Calculated properties

crystal	symmetry	system	functional	remark	result	measured
Pt9NbSc2	P4/mmm, #123	-	PBEsol+SOC	-	density of states within about 0.4 eV of the Fermi level 0.404 states/eV per atom	-
ordered Cd0.2Zn0.8Te	Cm, #8	-	HSE06	-	calculated smallest direct gap 1.955 eV	-
SrHN	I4mm, #107	(110) slab, 7.9 Å slab	r²SCAN+SOC	doubtful: this method may have relaxed the cell to another structure than the given one	surface energy 0.26 J/m²	-
AgNiMg2	Fm-3m, #225	neutral Ni vacancy (VNi), 32-atom supercell	PBEsol	-	density of states within about 0.4 eV of the Fermi level 0.418 states/eV per atom	-
AgGa7	Fm-3m	Al substituting for Ga (next to 12 Ga), 1 in 28	LDA	-	density of states within about 0.4 eV of the Fermi level 0.410 states/eV per atom	-
BiGaO3	P21/c	-	r2SCAN	-	formation energy -1.64 eV per atom	-
Pt3PdSr2Sb4	P-4m2, #115	neutral Sb on the Sr site (SbSr), 30-atom supercell	r²SCAN+SOC	-	density of states within about 0.4 eV of the Fermi level 0.419 states/eV per atom	-
Bi8AuNi3	R-3, #148	(0001) slab, 3.7 Å slab	MACE-MPA-0 (machine-learned potential)	-	surface energy 0.40 J/m²	-
Mn2K2RbF7	I4/mmm, #139	substitutional Al impurity at the Mn site (AlMn), site fraction 1/4	r²SCAN+rVV10	not the ground state	substitution energy -0.22 eV	-
Ir2Nb2Mg	P4/mbm, #127	(100) slab, 7.6 Å slab	PET-OMat-S (machine-learned potential)	-	surface energy 2.31 J/m²	-
B2PAs	I-42d, #122	(110) slab, 11.5 Å slab	HSE06	-	electron affinity 4.91 eV	-
ramsdellite TiO2	Pnma	-	PBE0	-	calculated widest gap near the Fermi level 4.893 eV; calculated gap between filled and empty levels 4.893 eV	TiO2 (anatase, I41/amd): band gap = 3.2 eV
Pd4RhSc5	P4/mmm, #123	(110) slab, 9.2 Å slab	HSE06	doubtful: it includes the strain energy of another functional's geometry	surface energy 1.33 J/m²	-
Zn2Sc2O5	P-3m1, #164	(10-10) slab, 8.3 Å slab	r2SCAN	-	electron affinity 3.70 eV	-
1T-TiS2	-	isolated sheet, number of layers: 1	rev-vdW-DF2	-	work function 5.91 eV	-
Al5RhRu4	P4/mmm, #123	(110) slab, 8.4 Å slab	PBEsol	-	work function 4.81 eV	-
AuPt5V4	P4/mmm, #123	-	r2SCAN	-	density of states within about 0.2 eV of the Fermi level 0.645 states/eV per atom	-
Nb2Sr3O8	R-3m, #166	-	LDA	-	electron effective mass 0.43 electron masses	-
ordered Zr0.5Ti0.5Pd3	P63/mmc, #194	-	optB88-vdW	doubtful: it includes the strain energy of another functional's geometry	formation energy -0.72 eV per atom	-
pseudo-hollandite Cr5TlSe8	-	neutral Se on the Cr site (SeCr) (site 1 of 3), 28-atom supercell	HSE06	-	calculated widest gap near the Fermi level 0.356 eV; calculated gap between filled and empty levels 0.000 eV; net spin moment of the cell 28 μB; largest spin moment on one atom 3.292 μB	-
LiBaAlF6	P312	(11-20) surface, 7.7 Å film	SCAN+rVV10	-	ionization energy 8.05 eV	-
InCaF6	Fm-3m, #225	(001) slab, 4.3 Å slab	PBEsol	-	work function 9.23 eV	-
BaSrPtSi	-	(11-20) film, about 11 Å thick (on the ordered crystal's own axes)	HSE06	-	calculated band gap 0.00 eV	-
ZnZr2Mg2	I4/mmm, #139	-	HSE06	-	density of states within about 0.2 eV of the Fermi level 0.554 states/eV per atom	-
AlZnY2	Amm2, #38	substitutional Cd impurity at the Zn site (CdZn), site fraction 1/6	HSE06	-	density of states within about 0.4 eV of the Fermi level 0.691 states/eV per atom	-
K2Ag2GeSe4	Fddd	(010) surface, 10.2 Å film	LDA	doubtful: it includes the strain energy of another functional's geometry	surface energy 0.27 J/m²	-
TaH2	Fm-3m	-	r2SCAN	-	lattice constant a 4.511 Å; density 13.24 g/cm³; mean distance to the nearest neighbour 1.953 Å; shortest distance between two atoms 1.953 Å	-
Ti9VSi6	P312	neutral V interstitial, 32-atom cell	HSE12s	-	density of states within about 0.4 eV of the Fermi level 0.442 states/eV per atom	-
Si2GeSn	R-3m	Sb substituting for Si (next to 3 Ge and 1 Sn), 1 in 16	HISS	-	density of states within about 0.4 eV of the Fermi level 0.145 states/eV per atom	-
MoGeSi	P4/nmm, #129	-	HSE06	-	density of states within about 0.2 eV of the Fermi level 0.091 states/eV per atom	-
NbVO5	Pnma	P substituting for O (site 4 of 4), 1 in 20	PBEsol+U	-	net spin moment of the cell 1 μB; largest spin moment on one atom 0.340 μB	-
MoK2O2S2	C2/c, #15	substitutional Te impurity at the S site (TeS), site fraction 1/8	r2SCAN	-	calculated widest gap near the Fermi level 1.920 eV; calculated gap between filled and empty levels 1.920 eV	-